Simulation summary

When HgInPSe (R3m) is calculated with HSE06, the calculated bandgap is 0.64 eV. When Ga4Si3P3N13 (P-43n) is calculated with r2SCAN, the calculated bandgap is 3.33 eV. We ran HSE06 on Ag1 Cs2 In3 Te6 (C2/c) and found that its calculated bandgap is 1.87 eV. We ran evGW0 on WMoSe2S2 (P-6m2) and found that its calculated bandgap is 1.07 eV. When WMoSe2S2 (alloy, P63/mmc) is measured, the optical gap is 1.74 eV (nanostructure, UV-Vis absorbance). We ran vdW-DF3-opt2 on Bi2 K4 O1 (I4/mmm) and found that its calculated bandgap is 0.00 eV. When Cl2 K1 Na1 (R-3m) is calculated with HSE06, the calculated bandgap is 6.54 eV. We ran r2SCAN+rVV10 on Nb1 O2 (I41/a) and found that its calculated bandgap is 0.49 eV. In the lab, Nb1 O2 (distorted rutile (tetragonal), I41/a) shows a band gap of 0.76 eV (film, 300 K, spectroscopic ellipsometry and absorption spectroscopy). When Ho1 Li1 S2 (P-421m) is calculated with r2SCAN+rVV10 (remark: 4f levels left out), the calculated bandgap is 2.65 eV. We ran HSE06 on BiInSe (Pnma) and found that its calculated bandgap is 1.02 eV. We ran HSE06 on B1 C1 F4 N1 O3 (P-1) and found that its calculated bandgap is 4.06 eV. We ran HSE06 on AlN (Pbam) and found that its calculated bandgap is 5.46 eV. When AlN (adamantine, P63mc) is measured, the band gap is 6.2 eV (300 K). We ran HSE06 on Ba4 Mg1 Nb2 O12 Sn1 (R-3m) and found that its calculated bandgap is 5.02 eV.